{"compound": "F4 Ni1 Sr1", "space_group": "Cmc2₁, orthorhombic", "method": "r²SCAN", "formation enthalpy [eV atom⁻¹]": -3.24}
{"compound": "C5 Ta1 Ti4", "space_group": "I4/mmm, tetragonal", "method": "r²SCAN", "bulk modulus B [GPa]": 279}
{"compound": "Al5 C3 N1", "space_group": "P6₃/mmc, hexagonal", "method": "r²SCAN", "formation enthalpy [eV atom⁻¹]": -0.49}
{"compound": "CdAlSbSe", "space_group": "Pca21", "system": "neutral Se vacancy", "method": "r2SCAN+rVV10", "change in net spin moment caused by a single vacancy [μ_B]": 0.00}
{"compound": "Pt15B16As", "space_group": "Cm", "method": "r²SCAN", "average volume per atom [Å³/atom]": 11.9}
{"compound": "KNd2CuS4", "space_group": "Cmcm", "system": "(130) surface", "method": "r²SCAN", "remark": "may be polar", "γ_surf [J m-2]": 0.69}
{"compound": "Li1 Nb1 Ni1 O4", "space_group": "P4₃22, tetragonal", "method": "HSE", "theoretical minimum direct band gap [eV]": 5.20, "ρ [g/cc]": 4.88, "formation energy ΔE_cp relative to the most competing phases [meV/atom]": 39}
{"compound": "Al2 Pt3 Y1 (0001)", "space_group": "P6₃/mmc, hexagonal", "method": "r²SCAN", "remark": "on the Y side of (0001), next to Y", "E_ads(dissociated H₂S, adjacent fragments, r2SCAN) [eV]": -3.28}
{"compound": "Ca2 O8 Pb3", "space_group": "C2/m, monoclinic", "method": "DD-r2SCANH with spin-orbit coupling", "DD-r²SCANH direct–fundamental gap difference E_g,dir − E_g [eV]": 0.18}
{"compound": "ScHf2N2", "space_group": "Immm", "system": "dilute Nb solute", "method": "r²SCAN", "Nb solution energy E_sol [eV]": 0.28, "solution energy of Nb at the solubility limit [eV]": 0.28, "Nb impurity relaxation volume Ω_rel [Å^3]": -3.1}
{"compound": "antiperovskite Ti₃InC", "space_group": "Pm3̄m, cubic", "method": "r²SCAN", "ρ [g/cc]": 5.93, "formation energy ΔE_cp relative to the most competing phases [meV/atom]": -10, "energy of cohesion [eV atom⁻¹]": 5.46, "total DOS at the Fermi energy [per eV per atom]": 0.63}
{"compound": "Hg3 S1 Se2", "space_group": "Imm2, orthorhombic", "method": "r2SCAN+rVV10", "bulk modulus B [GPa]": 56}
{"compound": "Mn2 Pd3 Sn1", "space_group": "C2/m, monoclinic", "method": "r²SCAN", "ρ [g/cc]": 9.56, "formation energy ΔE_cp relative to the most competing phases [meV/atom]": 25, "energy of cohesion [eV atom⁻¹]": 4.18, "total DOS at the Fermi energy [per eV per atom]": 0.31}
{"compound": "Fe3Rh3Sn2", "space_group": "Pmmm", "method": "r²SCAN", "theoretical E_g [eV]": 0.00}
{"compound": "ordered TiGe₀.₂₅Si₁.₇₅ (012)", "space_group": "I2₁2₁2₁, orthorhombic", "method": "r²SCAN", "work function [eV]": 4.29}
{"compound": "Ag3BO3", "space_group": "R32", "method": "r²SCAN", "average volume per atom [Å³/atom]": 13.4, "experiment": "volume = 13.59 Å³/atom (diffraction)"}